Computed values

## Bi<sub>3</sub>La<sub>5</sub> [P6<sub>3</sub>/mcm, #193], neutral lanthanum interstitial, 32-atom cell
PBE results
mean density of states in a window of roughly ±0.4 eV centred on E<sub>F</sub>: 1.055 states/eV per atom

## Hf2ZrSTe5 [Cm]
r²SCAN+D3(BJ) results
mean Te–neighbor distance (3 nearest neighbors): 2.886 angstrom

## SnSi3 [P-6m2], neutral Sn vacancy, 32-atom cell
LDA results
mean density of states in a window of roughly ±0.4 eV centred on E<sub>F</sub>: 0.167 states/eV per atom

## diamond cubic Si [Fd-3m], P substituting for Si, 1 in 32
r2SCAN results
remark: doubtful: it includes the strain energy of another functional's geometry
substitutional energy: 0.3 eV

## ordered Sc<sub>2</sub>In<sub>0.5</sub>Ga<sub>0.5</sub> [P-6m2, #187]
PBE results
V/N: 22 Å3/atom

## ThCr2Si2-type As<sub>2</sub>BaNi<sub>2</sub>(101), 11.5 Å film
PBE results
remark: doubtful: it includes the strain energy of another functional's geometry
surface energy σ: 0.6 J m-2

## ordered Sn<sub>0.5</sub>Ge<sub>0.5</sub>SSe [Pm, #6], sheet, 1 layer
LDA results
remark: doubtful: it includes the strain energy of another functional's geometry
ΔE<sub>f</sub>: -0.3 eV/atom

## Br<sub>4</sub>GaNa [Cmcm, #63]
MACE-MPA-0+D3(BJ) (machine-learned potential) results
V/N: 34 Å3/atom

## SiTi [Cmmm, #65]
r2SCAN results
mean density of states in a window of roughly ±0.4 eV centred on E<sub>F</sub>: 0.551 states/eV per atom

## ordered Al<sub>0.5</sub>Ga<sub>0.5</sub>N [R-3m, #166], neutral vacancy on the gallium sublattice, 28-atom cell, from the pure elements
r²SCAN+rVV10 results
remark: doubtful: it includes the strain energy of another functional's geometry
E<sub>form</sub>: 5.3 eV

## Sc6Y3GaN10 [Amm2]
PET-MAD-S 1.6 (machine-learned potential) results
V/N: 12 Å3/atom

## WZrSeTe3 [P3m1], neutral Te vacancy (site 3 of 3), 24-atom cell
rev-vdW-DF2 results
mean density of states in a window of roughly ±0.4 eV centred on E<sub>F</sub>: 0.512 states/eV per atom

## Ba<sub>2</sub>O<sub>6</sub>SnTi [Fm-3m, #225]
LDA results
V/N: 13 Å3/atom

## trigonal CTi<sub>2</sub>(11-20) [R-3m, #166], 7.7 Å film
PBE results
average nearest-neighbour interatomic distance: 2.065 angstrom
height difference between the highest and lowest nuclei in the film: 6.136 angstrom
minimum interatomic distance: 2.014 angstrom

## ordered Sb<sub>2</sub>S<sub>1.5</sub>Se<sub>1.5</sub> [Pmc2<sub>1</sub>, #26], sheet, 1 layer
HSE06@PBE results
theoretical min. direct gap: 1.743 eV
experimental value: Sb2S1.5Se1.5 (alloy, Pnma): band gap = 1.33 eV (nanostructure, optical absorption)

## Mo<sub>3</sub>TaW<sub>2</sub>(010) [Cmm2, #35], 4.5 Å film
EAM (force field) results
surface energy σ: 2.3 J m-2

## Fe<sub>2</sub>O<sub>3</sub> [R-3c, #167], lead substituting for iron, 1 in 16
PBEsol results
mean density of states in a window of roughly ±0.4 eV centred on E<sub>F</sub>: 0.750 states/eV per atom
spin polarization around the Fermi energy: -52.48 %
net spin magnetization integrated over the cell: 25.99 μB
highest spin moment of any atom: 3.264 μB

## rock-salt SnSe [Fm-3m], (110) surface, 4.2 Å film
LDA results
remark: doubtful: it includes the strain energy of another functional's geometry
surface energy σ: 0.3 J m-2

## delta-GaSe [P63mc], sheet, 1 layer
PBE+D3 results
E<sub>vac</sub> − E<sub>CBM</sub>: 3.6 eV
experimental value: GaSe (phase not stated): electron affinity = 3.35 eV

## ordered Sr<sub>0.75</sub>Ca<sub>0.25</sub> [P6<sub>3</sub>/mmc, #194]
PBEsol results
ΔE<sub>f</sub>: 0.0 eV/atom

## Bi<sub>2</sub>O<sub>2</sub>Se(101) [I4/mmm, #139], 11.2 Å film
PBE+D3(BJ) results
E<sub>vac</sub> − E<sub>CBM</sub>: 3.2 eV

## S<sub>2</sub>Sn [I-42d, #122], neutral vacancy on the sulfur sublattice, 30-atom cell
PBE results
mean outward relaxation of the nearest neighbours around the defect: -0.333 angstrom
largest displacement of a host atom: 0.565 angstrom

## CoNiPt<sub>2</sub> [Pmmm, #47]
PET-OMat-S (machine-learned potential) results
arithmetic mean of the Voigt and Reuss shear moduli: 94.02 GPa
VRH Young's modulus: 242.0 GPa
VRH Poisson's ratio: 0.287
longitudinal wave velocity of the polycrystalline aggregate: 4.469 km s⁻¹
transverse wave speed c<sub>T</sub> in a polycrystalline solid: 2.442 km s⁻¹
θ<sub>D</sub> from elastic constants: 341.6 K

## ordered Ge<sub>0.5</sub>Si<sub>0.5</sub>O<sub>2</sub> [Cmmm, #65], neutral vacancy on the germanium sublattice, under +2% of biaxial strain in the (001) plane ({001} on the underlying tetragonal axes), 24-atom cell, from the pure elements
rSCAN results
remark: doubtful: it includes the strain energy of another functional's geometry
E<sub>form</sub>: 11.5 eV